First-principles data

## Pb2S2Se3Zn3 (R3m)
hybrid DFT (HSE06) results
calculated band gap: 1.3 eV

## N5Sc3Y2 (Immm)
HSEsol results
calculated band gap: 0.8 eV

## rocksalt zinc monoxide, under uniaxial strain of -1.5% in the [111] direction
hybrid DFT (HSE06) results
calculated band gap: 2.8 eV
experiment: unstrained ZnO (P63mc): band gap = 3.24 eV (powder, diffuse reflectance)

## VNO2F6 (Cmmm), at 4 GPa
HSE06+D3(BJ) results
calculated band gap: 5.2 eV

## rhombohedral dibismuth triselenide (R-3m), under uniaxial strain of -1.2% in the [11-20] direction
HLE17 results
calculated band gap: 0.9 eV
experiment: unstrained Bi2Se3 (R-3m): optical gap = 0.29 eV (295 K, onset of interband absorption in infrared transmittance)

## CoMn (Pm-3m), (110) biaxial strain, ε = +2.4%
PBEsol+DMFT results
calculated band gap: 0.0 eV

## cadmoselite (cadmium(II) selenide), (11-20) biaxial strain, ε = -1%
GLLB-SC results
calculated band gap: 1.5 eV
experiment: unstrained CdSe (hexagonal, P63mc): band gap = 1.74 eV

## Pt2Ti (Immm)
HSEsol results
calculated band gap: 0.0 eV

## InGa3As4 (P-4m2)
MS2 results
calculated band gap: 0.5 eV
experiment: In0.25Ga0.75As (alloy, F-43m): band gap = 1.18 eV (film, strained on GaAs, optical measurement)

## rutile germanium(IV) oxide (P4_2/mnm), shear strain of +4.5% between the [001] and [110] directions
B3LYP results
calculated band gap: 3.6 eV
experiment: unstrained GeO2 (rutile, P42/mnm): band gap = 4.68 eV

## ordered Ga0.5In0.5Bi (R3m)
vdW-DF3-opt1 results
calculated band gap: 0.0 eV

## PtS4Se4Zr3 (P3m1)
HSE06+D3(BJ) results
calculated band gap: 1.1 eV

## BiO8V2Y (I-4m2)
hybrid DFT (HSE06) results
calculated band gap: 4.2 eV
experiment: Bi0.5Y0.5VO4 (alloy, I41/amd): band gap = 2.7 eV (diffuse reflectance onset)

## chalcopyrite zinc germanium diarsenide
DFT (r2SCAN) results
calculated band gap: 0.6 eV
experiment: band gap = 1.15 eV (chalcopyrite, 300 K)

## ordered ZnSn0.5Si0.5As1.5P0.5 (P1)
DFT-PBEsol results
calculated band gap: 0.8 eV

## BiF6Tl (R-3), (10-10) biaxial strain, ε = -1.2%
PBE0 results
calculated band gap: 4.4 eV